InSc3O6 (Cm, #8)
functional: MACE-MPA-0 (machine-learned potential)
remark: without LO-TO splitting
highest Γ-point phonon frequency: 630 cm-1

SrLaVO4 (Aem2, #39)
functional: r²SCAN
magnetic moment: 0.29 Bohr magnetons per atom

SrCo2 (Fd-3m, #227)
functional: PET-OMat-S (machine-learned potential)
K0: 68 GPa

Ta2WMoC4 (Amm2)
functional: r2SCAN+SOC
calculated E_gap: 0.00 eV

Pb2NiMoO6 (I4/m, #87)
functional: r²SCAN
magnetic moment: 0.00 Bohr magnetons per atom

VMoO5 (I4mm, #107), at p = 5 GPa
functional: optB88-vdW
V/N: 16.0 Å3/atom
measured: VMoO5 (P4/n) at ambient pressure: volume 13.30 Å³/atom (diffraction)

K4Ga4SSe7 (P3m1, #156)
functional: PET-OMat-S (machine-learned potential)
remark: doubtful: it includes the strain energy of another functional's geometry
ΔHf: -0.13 eV/atom

Al3AsSb2 (P3m1, #156)
functional: PBEsol
K0: 58 GPa

β-quartz SiO2
functional: rSCAN
calculated E_gap: 6.08 eV
measured: SiO2 (phase not stated): band gap 9.0 eV (300 K)

Pt2Co2GeSi3 (Pm, #6), +1.2% (001) biaxial strain
functional: PET-MAD-S 1.6 (machine-learned potential)
V/N: 13.8 Å3/atom

Cu3Sn (Pmmn, #59)
functional: LDA
density of states N(E) averaged over approximately EF ± 0.2 eV: 0.285 states/eV per atom

wurtzite AlSb (P63mc, #186)
functional: r²SCAN
remark: doubtful: it includes the strain energy of another functional's geometry
ΔHf: -0.27 eV/atom
measured: AlSb (F-43m): formation enthalpy -50.2 kJ/mol, or -0.26 eV/atom

HfGeO4 (Cmmm, #65)
functional: HSEsol
calculated Eg (direct): 3.198 eV

PtInTl (F-43m), on the lattice of PtInAl
functional: LDA
remark: without LO-TO splitting
highest Γ-point phonon frequency: 189 cm-1

In2O3 (C2/c)
functional: PBEsol
ρ: 5.248 g/cm^3
avg. NN distance rNN: 2.087 Å
lattice constant a: 10.08 Å
unit cell dimension b: 6.581 Å
unit cell dimension c: 5.893 Å
cell angle beta (conventional cell): 116.0 °
measured: In2O3 (bcc, Ia-3): density 7.18 g/cm³

Hf2SSe3 (P3m1, #156)
functional: rev-vdW-DF2
lowest ω_opt(Γ) (< 0 if imaginary): 30.65 cm-1